Computed values

Compound & Space group & System & Functional & Remark & Result & observed \\
\hline
montroydite (HgO) & - & - & r²SCAN+rVV10 & - & computed widest gap in the density of states around E$_{F}$ 1.519 eV; computed ε(lowest unoccupied) − ε(highest occupied) 1.519 eV & band gap = 2.21 eV (300 K) \\
stishovite (SiO2) & P42/mnm & - & DD-RSH-CAM & - & computed widest gap in the density of states around E$_{F}$ 9.647 eV; computed ε(lowest unoccupied) − ε(highest occupied) 9.647 eV & optical gap = 8.75 eV (single crystal, 290 K, optical absorption threshold) \\
Ba3WO6 & P21/c & N substituting for O (site 1 of 3), 8.33% N & r²SCAN50 & - & computed widest gap in the density of states around E$_{F}$ 5.917 eV; computed ε(lowest unoccupied) − ε(highest occupied) 5.917 eV; net spin magnetisation per cell 1 Bohr magnetons; maximum local spin moment 0.611 Bohr magnetons & - \\
Cd$_{5}$B$_{3}$O$_{9}$Cl & Cm & neutral V$_\text{Cd}$ center (next to 2 Cl and 4 O), 36-atom simulation cell & HSE06 hybrid DFT & - & computed widest gap in the density of states around E$_{F}$ 3.157 eV; computed ε(lowest unoccupied) − ε(highest occupied) 0.062 eV; net spin magnetisation per cell 2 Bohr magnetons; maximum local spin moment 0.192 Bohr magnetons & - \\
CaSc$_{2}$O$_{4}$ & I4$_{1}$/amd & - & DFT (PBEsol) & - & computed widest gap in the density of states around E$_{F}$ 3.735 eV; computed ε(lowest unoccupied) − ε(highest occupied) 3.735 eV & - \\
Cd$_{2}$Zn$_{3}$S$_{3}$Se$_{2}$ & Imm2 & neutral V$_\text{Se}$ center (next to 4 Zn), 30-atom simulation cell & HSE06 hybrid DFT & - & computed widest gap in the density of states around E$_{F}$ 2.219 eV; computed ε(lowest unoccupied) − ε(highest occupied) 2.219 eV & - \\
Sr$_{4}$P$_{2}$ClBr & P2/m & - & HSE06 hybrid DFT & - & computed widest gap in the density of states around E$_{F}$ 2.293 eV; computed ε(lowest unoccupied) − ε(highest occupied) 2.293 eV & - \\
Mg$_{3}$Cd$_{3}$Se$_{4}$Te$_{2}$ & P3m1 & Bi$_\text{Te}$ center (next to 4 Cd), 1-in-8 replacement & DD-r²SCANH & - & computed widest gap in the density of states around E$_{F}$ 0.619 eV; computed ε(lowest unoccupied) − ε(highest occupied) 0.000 eV & - \\
Ge$_{3}$Si & P2$_{1}$/m & - & HSE06 hybrid DFT & - & computed widest gap in the density of states around E$_{F}$ 0.667 eV; computed ε(lowest unoccupied) − ε(highest occupied) 0.667 eV & - \\
fergusonite LaNbO$_{4}$ & - & Ca$_\text{La}$ center, 1-in-4 replacement & BEEF-vdW & doubtful: the moment doesn't fit the electron count, so bands are partly filled on this k-mesh & computed widest gap in the density of states around E$_{F}$ 3.795 eV; computed ε(lowest unoccupied) − ε(highest occupied) 0.000 eV & undoped LaNbO4 (monoclinic fergusonite, C2/c): band gap = 4.35 eV (powder, UV-vis diffuse reflectance) \\
Ga$_{3}$Al$_{5}$P$_{5}$As$_{3}$ & Cm & - & HSE06 hybrid DFT & - & computed widest gap in the density of states around E$_{F}$ 2.062 eV; computed ε(lowest unoccupied) − ε(highest occupied) 2.062 eV & - \\
Cd$_{4}$STe$_{3}$ & Pmn2$_{1}$ & - & LC-ωPBE & - & computed widest gap in the density of states around E$_{F}$ 6.287 eV; computed ε(lowest unoccupied) − ε(highest occupied) 6.287 eV & - \\
wurtzite ZnO & P6$_{3}$mc & P$_\text{Zn}$ center, 1-in-24 replacement & DFT (PBEsol) & - & computed widest gap in the density of states around E$_{F}$ 0.779 eV; computed ε(lowest unoccupied) − ε(highest occupied) 0.000 eV & undoped ZnO (hexagonal, P63mc): band gap = 3.3 eV \\
In$_{3}$Ga$_{5}$P$_{8}$ & Pmm2 & neutral V$_\text{In}$ center (site 2 of 2), 32-atom simulation cell & HSE06 hybrid DFT & - & computed widest gap in the density of states around E$_{F}$ 1.510 eV; computed ε(lowest unoccupied) − ε(highest occupied) 0.000 eV & - \\
Zn$_{5}$STe$_{4}$ & Cm & - & HSE06 hybrid DFT & - & computed widest gap in the density of states around E$_{F}$ 1.870 eV; computed ε(lowest unoccupied) − ε(highest occupied) 1.870 eV & - \\
MgZn$_{5}$Se$_{2}$Te$_{4}$ & P3m1 & - & HSE06 hybrid DFT & - & computed widest gap in the density of states around E$_{F}$ 1.694 eV; computed ε(lowest unoccupied) − ε(highest occupied) 1.694 eV & - \\
Mo$_{4}$S$_{2}$Se$_{5}$Te & Pm & neutral Te$_\text{Mo}$ center (next to 1 S, 3 Se and 2 Te), 24-atom simulation cell & optB86b-vdW & - & computed widest gap in the density of states around E$_{F}$ 0.207 eV; computed ε(lowest unoccupied) − ε(highest occupied) 0.207 eV & - \\
Ba$_{2}$Lu$_{2}$O$_{5}$ & P4/mmm & N$_\text{O}$ center (6-fold site), 1-in-20 replacement & HSE06 hybrid DFT & - & computed widest gap in the density of states around E$_{F}$ 2.175 eV; computed ε(lowest unoccupied) − ε(highest occupied) 1.165 eV; net spin magnetisation per cell 1 Bohr magnetons; maximum local spin moment 0.515 Bohr magnetons & - \\
CsNaTiO3 & Cmcm & - & optB88-vdW & - & computed widest gap in the density of states around E$_{F}$ 3.537 eV; computed ε(lowest unoccupied) − ε(highest occupied) 3.537 eV & - \\
In3Ga3AlAs7 & Cm & Fe substituting for Ga (site 2 of 3), 1 in 9 & HSE06 hybrid DFT & - & computed widest gap in the density of states around E$_{F}$ 0.927 eV; computed ε(lowest unoccupied) − ε(highest occupied) 0.927 eV; net spin magnetisation per cell 5 Bohr magnetons; maximum local spin moment 3.750 Bohr magnetons & - \\
Pb2STe & R3m & - & HSE06 hybrid DFT & - & computed widest gap in the density of states around E$_{F}$ 1.451 eV; computed ε(lowest unoccupied) − ε(highest occupied) 1.451 eV & - \\
Cd$_{7}$HgSe$_{8}$ & P3m1 & neutral V$_\text{Cd}$ center (site 3 of 7), 48-atom simulation cell & r2SCAN meta-GGA & - & computed widest gap in the density of states around E$_{F}$ 0.669 eV; computed ε(lowest unoccupied) − ε(highest occupied) 0.000 eV & - \\
Bi3AsS3 & P21/m & - & SCAN & - & computed widest gap in the density of states around E$_{F}$ 0.564 eV; computed ε(lowest unoccupied) − ε(highest occupied) 0.564 eV & - \\
Mg3Cd3SSe5 & Cm & - & MS1 & - & computed widest gap in the density of states around E$_{F}$ 2.081 eV; computed ε(lowest unoccupied) − ε(highest occupied) 2.081 eV & - \\